{"formula": "trigonal CSi10Sn5", "sg": "No. 156", "xc": "MACE-MPA-0 (machine-learned potential)", "remark": "without LO-TO splitting", "highest-frequency Γ mode without LO–TO splitting [cm-1]": 505}
{"formula": "monoclinic C3La2Mo2", "sg": "No. 12", "case": "(100) plane strained biaxially by -1.5%", "xc": "DFT (r2SCAN)", "lattice parameter a [Å]": 12.56, "lattice constant b [Å]": 3.430, "unit-cell edge length c [Å]": 5.916, "volumetric mass density [g cm⁻³]": 7.380, "nearest-neighbor distance averaged over all atoms [Å]": 2.214, "shortest La–neighbor distance in the first coordination shell [Å]": 2.572}
{"formula": "monoclinic PdPt3Si4", "sg": "No. 9", "xc": "HISS", "electronic DOS in a window of about ±0.4 eV centered on the Fermi energy [states/eV per atom]": 0.192}
{"formula": "orthorhombic H7KMn2", "sg": "No. 65", "xc": "hybrid DFT (HSE06)", "V/N [Å³/atom]": 9.9}
{"formula": "hexagonal Al3Pt2U", "sg": "No. 191", "xc": "hybrid DFT (HSE06)", "remark": "not the ground state", "electronic DOS in a window of about ±0.2 eV centered on the Fermi energy [states/eV per atom]": 0.299, "spin polarization ratio near the Fermi energy [%]": -14.94, "largest atomic spin magnetic moment [μ_B]": 2.458}
{"formula": "tetragonal CuIn8", "sg": "No. 139", "case": "under 2 GPa", "xc": "DFT-PBEsol", "electronic DOS in a window of about ±0.2 eV centered on the Fermi energy [states/eV per atom]": 0.402}
{"formula": "monoclinic AgCu2Pt", "sg": "No. 13", "xc": "DFT (LDA)", "electronic DOS in a window of about ±0.2 eV centered on the Fermi energy [states/eV per atom]": 0.382}
{"formula": "ScZr4TiPb4", "sg": "P4/m", "xc": "DFT (LDA)", "electronic DOS in a window of about ±0.2 eV centered on the Fermi energy [states/eV per atom]": 1.044}
{"formula": "MnFeCo3PtNi2", "sg": "P2/m", "case": "+3.6% biaxial strain in the (001) plane", "xc": "PBEsol+DMFT", "max. long-lived d moment (PM state) [μ_B]": 3.406, "largest equal-time local magnetic moment of any d shell [μ_B]": 3.603}
{"formula": "tetragonal Ge9Si", "sg": "No. 82", "xc": "GFN1-xTB (tight binding)", "V/N [Å³/atom]": 24.1}
{"formula": "Ta2Ni3PdAu2", "sg": "Ibam", "case": "Ibam order with 50% unlike pairs", "xc": "DFT (r2SCAN)", "electronic DOS in a window of about ±0.4 eV centered on the Fermi energy [states/eV per atom]": 0.707, "energy relative to the C222 ordering [meV/atom]": -6.663}
{"formula": "Hf3Ge2", "sg": "P4/mbm", "xc": "DFT (LDA)", "electronic DOS in a window of about ±0.2 eV centered on the Fermi energy [states/eV per atom]": 0.736}
{"formula": "rhombohedral BBe2HO3", "sg": "No. 167", "case": "(0001) plane strained biaxially by -1.5%", "xc": "mTASK", "theoretical minimum direct band gap [eV]": 10.13}
{"formula": "cubic As3Rh4SbZr4", "sg": "No. 215", "case": "ε_[001] = -2.25%, uniaxial", "xc": "DFT (r2SCAN)", "remark": "doubtful", "CBM effective mass [mₑ]": 0.35}
{"formula": "cubic Ga4Mn", "sg": "No. 229", "case": "[110]–[001] shear strain: +1.5%", "xc": "DFT-PBEsol", "remark": "not the ground state", "electronic DOS in a window of about ±0.2 eV centered on the Fermi energy [states/eV per atom]": 0.444, "spin polarization ratio near the Fermi energy [%]": 45.08, "largest atomic spin magnetic moment [μ_B]": 0.578, "E(ε) − E(0) [meV/atom]": 0.895, "τ [GPa]": 1.130, "observed": "Ga4Mn (Im-3m): ordered moment = 0.8 μB (for Mn, at 1.5 K, by neutron powder diffraction, on a polycrystal)"}
{"formula": "Ta2MoGe2Si4", "sg": "C222", "xc": "mBEEF", "electronic DOS in a window of about ±0.2 eV centered on the Fermi energy [states/eV per atom]": 0.230}